SrIr₂ (space group Fd3̄m, no. 227) by PBE (remark: without LO-TO splitting) => highest zone-center phonon 182 cm-1
Ruddlesden-Popper Sr2ZrO4 (space group I4/mmm), -3% biaxial strain in the (001) plane by rigid-ion Morse (force field) => energy relative to the unstrained cell 31.97 meV/atom, mean in-plane stress, positive in tension -11.68 GPa
NiCl2, sheet, +2.4% biaxial strain in its plane by PBEsol (remark: without LO-TO splitting) => highest zone-center phonon 260 cm-1
Ti₂N₂O (space group Cmc2₁, no. 36), -2% biaxial strain in the (100) plane by PBEsol => electron effective mass 0.98 m_e
MoS₂, nanosheet by PBEsol => electron effective mass 0.45 m_e
HfZr₂Nb₂N₅ (space group Immm, no. 71), +3% biaxial strain in the (001) plane by PBEsol => volume 12 Å³/atom
TiTaNbRu3 (space group Amm2), -1.2% biaxial strain in the (010) plane by PBEsol => density of states within about 0.2 eV of the Fermi level 0.784 states/eV per atom, energy relative to the unstrained cell 5.649 meV/atom, mean in-plane stress, positive in tension -4.659 GPa
LiBiPb₂O₆ (space group R3, no. 146) by PBEsol => formation energy -1.2 eV/atom
h-BN (space group P63/mmc), +3% biaxial strain in the (0001) plane, other dimensions held by rev-vdW-DF2 => energy relative to the unstrained cell 49.79 meV/atom, mean in-plane stress, positive in tension 27.79 GPa
Pb₆Sn₂Se₃Te₅ (space group Amm2, no. 38), -1% biaxial strain in the (001) plane by PET-OMat-S (machine-learned potential) => energy relative to the unstrained cell 2.238 meV/atom, mean in-plane stress, positive in tension -1.110 GPa
In₂S₃, nanosheet by PBE => mean in-plane Young's modulus of the sheet 80.31 N/m
CoP₄ (space group Immm, no. 71) by LDA (remark: doubtful: it includes the strain energy of another functional's geometry) => formation energy 0.0 eV/atom
PbSrNb₂O₆ (space group I4̄2m, no. 121) by MACE-MPA-0 (machine-learned potential) => lowest optical phonon at the zone centre (negative if imaginary) -43.58 cm⁻¹
AlVO4 (space group I-4m2), +1% biaxial strain in the (100) plane by PW91 (remark: doubtful) => electron effective mass 0.43 m_e
In₂PBr (space group P6̄m2, no. 187) by rev-vdW-DF2 => formation energy -0.2 eV/atom
Y₄As₂Se₃ (space group P6̄m2, no. 187) by PET-MAD-S 1.6+D3(BJ) (machine-learned potential) => bulk modulus 64 GPa
CaHgGeSe₃ (space group P6̄, no. 174) by PBE (remark: without LO-TO splitting) => highest zone-center phonon 297 cm-1
BaCu₃Ga₄ (space group P4/mmm, no. 123), +1% biaxial strain in the (001) plane by WC => density of states within about 0.2 eV of the Fermi level 0.443 states/eV per atom
alpha-GeTe (space group R3m) by PBE (remark: without LO-TO splitting) => highest zone-center phonon 138 cm-1 [measured: highest zone-centre phonon = 140 cm⁻¹ (rhombohedral, A1 mode, Raman)]
InAu₃Se₂ (space group Pmmm, no. 47) by PET-OMAD-S (machine-learned potential) (remark: doubtful: it relaxed to a cell whose proportions differ from the given one's by over 8%; without LO-TO splitting) => highest zone-center phonon 212 cm-1
C54 TiSi2 (space group Fddd) by PET-OMAD-S (machine-learned potential) => volume 14 Å³/atom [measured: volume = 14.14 Å³/atom (diffraction)]
Al₂AsBi (space group P3m1, no. 156), on the lattice of Al2AsSb by HSE06 => calculated smallest direct gap 0.280 eV
Mn₃Co₃Ni₂N₂ (space group P4̄m2, no. 115) by PBEsol => magnetic moment 1.0 μB/atom
ordered AlP₀.₅As₀.₅ (space group P4̄m2, no. 115) by SevenNet-0 (machine-learned potential) => volume 22 Å³/atom
LaCu2 (space group P6/mmm) by PBE => lattice constant a 4.338 Å, lattice constant c 3.838 Å, density 7.061 g/cm³, mean distance to the nearest neighbour 2.722 Å [measured: a = 4.346, c = 3.807 Å (diffraction)]
Sn₂Pb₃Si₃ (space group Pm, no. 6), -2.4% biaxial strain in the (001) plane, other dimensions held by PBE => calculated band gap 0.0 eV
Sr2ZrTiO6 (space group Amm2) by PBE => calculated smallest direct gap 2.468 eV
MnLi₃ (space group P4/mmm, no. 123) by PBE => volume 17 Å³/atom
VPd₃Ni₂SiGe₂ (space group Pm, no. 6), +2.4% biaxial strain in the (001) plane, other dimensions held by revPBE => magnetic moment 0.2 μB/atom
PtTi (space group Pm3̄m, no. 221), on the lattice of NiTi by PBE => density of states within about 0.2 eV of the Fermi level 1.272 states/eV per atom, mean Fermi velocity 4.425 10⁵ m/s
CdF₂, nanosheet, +2% biaxial strain in its plane by WC => electron effective mass 0.55 m_e
ordered In₀.₇₅Ga₀.₂₅Se (space group Pm, no. 6) by PBE+D3(BJ) (remark: without LO-TO splitting) => highest zone-center phonon 254 cm-1